At the r2SCAN level, AgPtAuO2 (space group C2/m) shows a V/N of 13.6 Å^3/atom.
At the r²SCAN+U+rVV10 level, orthorhombic NiMo<sub>2</sub>O<sub>7</sub> (space group Pbcn) shows a V/N of 11.5 Å^3/atom.
In experiments on Y2Al (Pnma), the density is 4.344 g/cm³ (X-ray density). According to r2SCAN, hexagonal Y<sub>2</sub>Al (space group P6<sub>3</sub>/mmc) has a mass density of 4.25 g/cm^3, a cohesive energy of the solid of 4.27 eV per atom and a density of states at the Fermi level of 1.053 per eV per atom.
According to r2SCAN, tetragonal V<sub>2</sub>NiSn<sub>6</sub> (space group I4/mcm) has a V/N of 20.4 Å^3/atom.
According to r2SCAN, orthorhombic FePtSi (space group Pnma) has a maximum atomic magnetic moment μ<sub>max</sub> of 2.64 μB, a saturation magnetisation μ_0M_s of 0.00 T, an abs((N_↑ − N_↓)/(N_↑ + N_↓)) at E<sub>F</sub> of 0.00 % and an energetic preference for ferromagnetism over the lowest-lying alternative ordering of -17 meV per magnetic atom.
According to HSE06, monoclinic Ba<sub>2</sub>YBiO<sub>6</sub> (space group C2/m) has a calculated direct gap E<sub>g</sub>^dir of 3.82 eV.
At the r²SCAN+rVV10 level, monoclinic SrRu<sub>2</sub>Te<sub>5</sub> (space group P2<sub>1</sub>/c) shows a V/N of 26.8 Å^3/atom.
At the r2SCAN level, HfV2Co (space group P4mm) shows a V/N of 14.6 Å^3/atom.
According to r²SCAN+rVV10, tetragonal SrCu<sub>2</sub>O<sub>2</sub> (space group I4<sub>1</sub>/amd) has a G-modulus of 30 GPa and a tensile modulus of 82 GPa.
At the r2SCAN level, tetragonal MnTh₂YC₃ (space group #123) (remark: the magnetic order is undecided) shows a net magnetic moment μ of 0.00 μB per atom.
At the r2SCAN level, monoclinic CaIrO<sub>4</sub> (space group P2/c) shows an E<sub>form</sub> of -1.63 eV per atom.
Experimentally, BiFeO3 (R3c) has a volume of 12.40 Å³/atom (10 K, diffraction). At the HSE06 level, BiFeO3 (space group Pm) shows a V/N of 13.6 Å^3/atom.
At the r²SCAN+rVV10 level, rhombohedral CrGeV<sub>2</sub>O<sub>6</sub> (space group R3) shows a mass density of 5.45 g/cm^3, a decomposition energy ΔE<sub>d</sub> (compound minus competing phases) of 53 meV per atom and a cohesive energy of the solid of 5.83 eV per atom.
At the G0W0 with spin-orbit coupling level, monoclinic Bi<sub>2</sub>CdS<sub>4</sub> (space group C2/m) shows a calculated energy gap of 1.57 eV.
Experimentally, Co0.5Ni0.5 (alloy, Fm-3m) has a saturation moment per atom of 1.14 μB. Experimentally, CoNi (alloy, Fm-3m) has an ordered moment of 1.8 μB (for Co, neutron diffuse scattering). According to PBEsol, hexagonal CoNi (space group P-6m2) has a maximum atomic magnetic moment μ<sub>max</sub> of 1.70 μB, a saturation magnetisation μ_0M_s of 1.30 T, an abs((N_↑ − N_↓)/(N_↑ + N_↓)) at E<sub>F</sub> of 68 % and an energetic preference for ferromagnetism over the lowest-lying alternative ordering of 87 meV per magnetic atom.
According to r2SCAN, RbFe4Sb12 (space group Im-3) has a net magnetic moment μ of 0.00 μB per atom.